Calculated properties

tetragonal Ti2ZrN3 (#139) was studied in optB88-vdW, where its mean atomic volume equals 10.6 Å³/atom.
Within Stillinger-Weber (force field), zinc-blende CdS (+2.4% biaxial strain in the (001) plane) is found to have a mean atomic volume of 25.6 Å³/atom. Measurements on unstrained CdS (F-43m) find a volume of 24.81 Å³/atom (diffraction).
cubic TiMo3N4 (#221) (on the lattice of Hf3TiN4) was studied in PBEsol, where its average distance from each atom to its closest neighbor equals 2.222 Å and its Mo-site bond length averaged over the 6 nearest neighbours equals 2.222 Å.
Within MACE-MPA-0 (machine-learned potential), tetragonal Ta2Si (#140) is found to have a formation enthalpy of -0.57 eV per atom. When it is measured, the formation enthalpy is -29.3 kcal/mol, or -0.424 eV/atom (298 K).
monoclinic Al2GaNSb2 (#8) was studied in PET-MAD-S 1.6 (machine-learned potential), where its Voigt–Reuss–Hill shear modulus equals 36.92 GPa, its Hill-averaged Young's modulus equals 94.23 GPa, its Poisson's ratio (Hill) equals 0.276, its aggregate compressional wave velocity VP equals 4.886 km s⁻¹, its transverse acoustic velocity vT in polycrystalline form equals 2.718 km s⁻¹ and its Debye temperature from elastic constants equals 326.1 K.
cubic TaKO3 (-1.2% biaxial strain in the (001) plane) was studied in PBE, where its strain-induced change in total energy equals 6.034 meV/atom and its mean in-plane stress σ∥ (positive = tensile) equals -5.982 GPa.
InP was studied in PBEsol, where its mean atomic volume equals 25.3 Å³/atom. Measurements on it find a volume of 25.41 Å³/atom (diffraction).
Within optB86b-vdW, HfWRuC (P-6m2) (remark: doubtful: it includes the strain energy of another functional's geometry) is found to have a formation enthalpy of -0.31 eV per atom.